Hf₃SiO₈ (Cmmm), ordered Pmmm structure / PBEsol / formation energy -3.3 eV per atom
monoclinic HfO₂ / HSE06@PBE / calculated band gap 5.9 eV [observed: band gap = 5.8 eV (monoclinic)]
Sn₃C₂Ge (P3m1) / WC (remark: doubtful: it includes the strain energy of another functional's geometry) / formation energy 0.8 eV per atom
SnSiS₂Se₂, 2D slab, using the SnGeS₂Se₂ cell parameters / LDA (remark: doubtful: the gap is so narrow that the bands may be crossed or inverted) / calculated band gap 0.1 eV
Al3PAs2 (P3m1) / PBEsol+D3 / calculated smallest direct gap 1.854 eV
NbWS₃Te (Pm), (001)-plane biaxial strain: -1% / PBE+D3(BJ) / energy relative to the unstrained cell 2.903 meV/atom / mean in-plane stress, positive in tension -1.852 GPa
Ta₃Zr₂C₃Si₂ (R3m), using the Ta₃Ti₂C₃Si₂ cell parameters / PBEsol / mean distance to the nearest neighbour 2.259 Å / mean distance from the Zr site to its 3 nearest neighbours 2.207 Å
La2NiTiO6 (P4/mmm) / CHGNet 0.3.0 (machine-learned potential) / shear modulus (Hill average) 52.64 GPa / Young's modulus (Hill average) 142.7 GPa / elastic constant C11 296.1 GPa / elastic constant C12 101.9 GPa / elastic constant C13 105.8 GPa / elastic constant C33 261.9 GPa
antifluorite K₂PtCl₆ / PET-MAD-S 1.6 (machine-learned potential) / volume 26 Å³ per atom [observed: volume = 25.18 Å³/atom (98 K, diffraction)]
δ′-Ti₂N (I4₁/amd), at 2.5 GPa / GFN1-xTB (tight binding) / volume 12 Å³ per atom [observed: Ti2N (I41/amd) at ambient pressure: volume = 12.58 Å³/atom (diffraction)]
TiCrRuN3 (P3m1), at 6 GPa / PBEsol / density of states within about 0.2 eV of the Fermi level 0.245 states/eV per atom / spin polarisation near the Fermi level 23.23 % / largest spin moment on one atom 2.588 μB
GeBi₄Te₇ (P-3m1), +6.75% shear, axes [1-100] and [0001] / PBE0 (remark: doubtful: the step to a band edge, which was taken from another method's bands, may not hold here) / calculated band gap 1.2 eV [observed: unstrained GeBi4Te7 (P-3m1): band gap = 0.21 eV (electrical resistivity)]
Fe4PtNi3 (I4/mmm) / PET-OMat-S (machine-learned potential) (remark: without LO-TO splitting) / highest zone-center phonon frequency 293 cm⁻¹
GeBiSbS₄, 2D slab / MS2 (remark: doubtful) / ionization potential 6.1 eV
TiMoAlC (P-3m1), (0001)-plane biaxial strain: +3% / r2SCAN+rVV10 / volume 14 Å³ per atom
GaAl₂Sb₂As (P3m1) / HSE06 / calculated smallest direct gap 0.649 eV